* LaAu₂Pb₂ (No. 139): DFT (PBEsol) (remark: without LO-TO splitting) highest-frequency Γ mode without LO–TO splitting 145 1/cm
* ordered Mg₀.₂₅Zn₀.₇₅S₀.₅Te₀.₅ (No. 5), uniaxial strain ε = +0.8% along [100]: r2SCAN meta-GGA (remark: without LO-TO splitting) highest-frequency Γ mode without LO–TO splitting 348 1/cm
* Cu₂CdCl₄ (No. 111): HSE06 hybrid DFT calculated min. direct gap 2.465 eV
* YVOSe₂ (No. 12): AM05 electronic density of states near the Fermi level (within about 0.4 eV) 0.600 states/eV per atom, spin polarisation near the Fermi level 93.84 %, maximum local spin moment 1.992 μ_B
* tetragonal YNbO₄ (No. 88): optPBE-vdW formation energy -3.5 eV/atom
* ordered Sn₀.₅Ge₀.₁₂₅Si₀.₃₇₅ (No. 25): PET-OMat-S (machine-learned potential) Voigt–Reuss–Hill shear modulus 31.27 GPa, VRH Young's modulus 77.64 GPa, VRH Poisson's ratio 0.241, Vickers hardness (empirical model) 4.722 GPa, longitudinal sound velocity vl (polycrystalline) 4.452 km/s, transverse wave speed cT in a polycrystalline solid 2.600 km/s
* CrO₂ (No. 225), fixed WO₂ cell: GAM magnetic moment per atom 0.7 Bohr magnetons per atom [observed: unstrained CrO2 (P42/mnm): saturation moment per atom = 0.677 μB]
* WO₂F₂ (No. 63): DFT-LDA atomic volume 12 Å3/atom
* BaLaCoO₄ (No. 107): MGGAC calculated band-gap energy 0.0 eV
* Ag₂B (No. 225): DFT-LDA calculated band-gap energy 0.0 eV
* NiPtAl₂ (No. 119), fixed NiCuAl₂ cell: rVV10 electronic density of states near the Fermi level (within about 0.2 eV) 0.257 states/eV per atom, Fermi-surface average of vF 7.433 10⁵ m/s, maximum local spin moment 0.000 μ_B
* GaBP2 (P3m1): PBEsol on HSE06 bands+SOC 300 K ab-plane hole mobility μh 803.3 cm²/Vs, mobility of holes in the c direction at 300 K 416.1 cm²/Vs, mean in-plane hole mobility at 300 K (plane of strain) 609.7 cm²/Vs, component of the hole mobility tensor normal to the strained plane at 300 K 803.3 cm²/Vs
* ordered Ba₀.₅Sr₀.₅F (No. 166): SOGGA frequency of the lowest Γ-point optical mode (negative values denote imaginary frequencies) 72.21 1/cm
* NiTaO₄ (No. 119): DFT (PBEsol) calculated band-gap energy 0.0 eV
* BaPtBiO6 (P312), -0.5% uniaxial strain along [11-20]: r2SCAN meta-GGA frequency of the lowest Γ-point optical mode (negative values denote imaginary frequencies) 88.32 1/cm
* CoAgTe4 (P2/m): HSE06 hybrid DFT electronic density of states near the Fermi level (within about 0.2 eV) 0.277 states/eV per atom, Voigt–Reuss–Hill shear modulus 25.94 GPa, VRH Young's modulus 62.40 GPa, VRH Poisson's ratio 0.203, longitudinal sound velocity vl (polycrystalline) 3.095 km/s, transverse wave speed cT in a polycrystalline solid 1.890 km/s
* KTlSeS (No. 46), uniaxial strain ε = +2.25% along [010]: r2SCAN meta-GGA lattice parameter a 7.016 angstrom, unit cell dimension b 8.180 angstrom, lattice parameter c 7.941 angstrom, mass density 5.167 g/cm3, average nearest-neighbor distance ⟨dNN⟩ 2.814 angstrom, shortest Tl–neighbor distance in the first coordination shell 2.585 angstrom
* NiP₂ (No. 58): DFT (PBEsol) bulk modulus B 159 GPa
* half-Heusler YNiBi (F-43m): r2SCAN meta-GGA directionally averaged hole effective mass (harmonic mean) 0.167 mₑ [observed: hole mass = 0.4 m_e (powder, 300 K, density-of-states mass from Seebeck and Hall data)]
* LiMgHgAs (No. 216): r2SCAN meta-GGA calculated band-gap energy 0.3 eV
* Y₂La₂O (No. 123): AM05 electronic density of states near the Fermi level (within about 0.2 eV) 1.184 states/eV per atom
* Rb2PdSeS (C2/m): DFT (PBEsol) atomic volume 27 Å3/atom
* In₂Al₂N₃As (No. 8): BEEF-vdW formation energy -0.3 eV/atom
* chalcopyrite CdSnAs2 (I-42d), +2% uniaxial strain along [110]: DFT (PBEsol) ΔE vs. the undeformed cell 2.237 meV per atom, tension-positive uniaxial stress 1.274 GPa
* AgInGeS₄ (No. 82): MS-B86bl electron effective mass 0.25 mₑ
* ScIrZn2 (I4/mmm): vdW-DF3-opt1 electronic density of states near the Fermi level (within about 0.2 eV) 0.346 states/eV per atom, Fermi-surface average of vF 6.659 10⁵ m/s
* HfZrGe2O8 (I-4): DFT (PBEsol) formation energy -2.7 eV/atom
* LiC₂HO₂ (No. 2), uniaxial [100] strain of +3%, laterally clamped: r2SCAN meta-GGA static εr 4
* Sr₂SnAgN (No. 123): PET-OMAD-S (machine-learned potential) bulk modulus B 50 GPa
* ordered BeSiP₀.₅As₁.₅ (No. 5): PET-OMat-S (machine-learned potential) bulk modulus B 80 GPa
* NiIn2SnBi (P3m1): revTPSS (remark: doubtful: it includes the strain energy of another functional's geometry) formation energy 0.0 eV/atom
* WNi2Cu (P4/mmm): r2SCAN-L electronic density of states near the Fermi level (within about 0.2 eV) 0.576 states/eV per atom, Fermi-surface average of vF 4.068 10⁵ m/s